{"formula": "Cu₄Nb₅Si₄", "sg": "#87", "case": "-0.5% (001) biaxial strain", "xc": "MACE-MPA-0 (machine-learned potential)", "volume [Å³ per atom]": 14.4, "observed": "unstrained Cu4Nb5Si4 (I4/m): volume 14.38 Å³/atom (diffraction)"}
{"formula": "AlInYN₃", "sg": "#4", "xc": "HSE06@PBE", "calculated smallest direct gap [eV]": 3.181}
{"formula": "hexagonal WSi₂", "case": "+1.6% (0001) biaxial strain", "xc": "PBE", "energy relative to the unstrained cell [meV/atom]": 8.128, "mean in-plane stress, positive in tension [GPa]": 5.844}
{"formula": "Ba2PTaO6", "sg": "P4/mmm", "xc": "SevenNet-0 (machine-learned potential)", "remark": "doubtful: it relaxed to a cell whose proportions differ from the given one's by over 8%", "shear modulus (Hill average) [GPa]": 51.33, "Young's modulus (Hill average) [GPa]": 130.8, "elastic constant C11 [GPa]": 238.3, "elastic constant C12 [GPa]": 82.83, "elastic constant C13 [GPa]": 69.64, "elastic constant C33 [GPa]": 82.98}
{"formula": "α-Si3N4", "sg": "P31c", "case": "-1.5% biaxial strain in the (11-20) plane", "xc": "GFN1-xTB (tight binding)", "remark": "doubtful", "hole mass (harmonic mean over directions) [m_e]": 2.350}
{"formula": "AuCuPdSn", "sg": "P3m1", "xc": "PET-OMat-S (machine-learned potential)", "elastic constant C11 [GPa]": 85.13, "elastic constant C12 [GPa]": 99.31, "elastic constant C13 [GPa]": 75.08, "elastic constant C33 [GPa]": 158.3, "elastic constant C44 [GPa]": 23.07}
{"formula": "I-AuBr", "case": "ε_biax = +3% in the (001) plane, all other strains zero", "xc": "PBE+D3(BJ)", "calculated band gap [eV]": 1.82}
{"formula": "Ni₆PtFe", "sg": "#123", "case": "ε_[100] = +2%, uniaxial", "xc": "EAM (force field)", "volume [Å³ per atom]": 11.2}
{"formula": "RuZrSi", "sg": "#189", "xc": "PBEsol", "formation energy [eV per atom]": -0.98}
{"formula": "Co₅Ti₃", "sg": "#229", "xc": "PBE", "magnetic moment [μB per atom]": 0.34}
{"formula": "CuTi", "sg": "#156", "case": "cell parameters taken from AlCu", "xc": "r²SCAN", "density of states within about 0.2 eV of the Fermi level [states/eV per atom]": 0.889}
{"formula": "cubic TiPbO₃", "case": "starting symmetry: Pmmm", "xc": "B3LYP", "calculated band gap [eV]": 3.07}
{"formula": "ordered In₀.₅Ga₀.₅S", "case": "atomically thin sheet, cell parameters taken from InGaSe₂", "xc": "HSE06@PBE", "calculated smallest direct gap [eV]": 1.962}
{"formula": "wurtzite InAs", "sg": "#186", "case": "+3% (0001) biaxial strain", "xc": "LDA", "lowest optical phonon at the zone centre (negative if imaginary) [cm⁻¹]": 39.29}
{"formula": "ZnCdSSe", "sg": "#156", "xc": "PET-OMAD-S+D3(BJ) (machine-learned potential)", "formation energy [eV per atom]": -0.60}
{"formula": "Sn₅SSe₅Te₄", "sg": "#156", "xc": "LDA", "remark": "doubtful: the average over energy may be far from the value at the Fermi level itself, and can even change the other way", "density of states within about 0.4 eV of the Fermi level [states/eV per atom]": 0.412}